Calculations on orthorhombic lead dihydride (Pnma) with PBEsol yield a mean atomic volume of 15.5 Å³/atom. With PBE, we obtain for alpha-MoB2 (P6/mmm) a mean atomic volume of 8.8 Å³/atom. Measurements on it find a volume of 8.36 Å³/atom (diffraction). With PBE, we obtain for orthorhombic ZrSnHf2Si4O16 (Immm) (biaxial ε∥ = -2.4%, (001) plane) a mean atomic volume of 10.1 Å³/atom. Calculations on CdZn5O6 (Cm) (+0.8% uniaxial strain along [001]) with PET-MAD-S 1.6 (machine-learned potential) yield a mean atomic volume of 12.5 Å³/atom. With PBEsol, we obtain for orthorhombic B3P2Sb (Cmc21) a mean atomic volume of 13.5 Å³/atom. With PBEsol, we obtain for monoclinic Hf5N5O2 (C2/m) (uniaxially strained by -0.5% along [010]) a mean atomic volume of 11.3 Å³/atom. Calculations on trigonal HfTaMoC3 (P-3m1) (at 5 GPa) with PBEsol yield a mean atomic volume of 10.9 Å³/atom. Calculations on tetragonal ordered InSb0.5As0.5 (P-4m2) with MACE-MPA-0 (machine-learned potential) yield a mean atomic volume of 32.8 Å³/atom. Calculations on orthorhombic Fe2PtNi (Cmmm) with SevenNet-0 (machine-learned potential) yield a mean atomic volume of 12.6 Å³/atom. With PET-OMat-S (machine-learned potential), we obtain for ZrHg3 (Pm-3m) a mean atomic volume of 22.1 Å³/atom. In the lab, it shows a volume of 20.79 Å³/atom (diffraction). With PBE, we obtain for trigonal ordered Ge0.75Sn0.25 (P-3m1) (biaxial ε∥ = +1.6%, (0001) plane) a mean atomic volume of 27.6 Å³/atom. With PBEsol, we obtain for Pt2AuAg (P2/m) a mean atomic volume of 15.7 Å³/atom.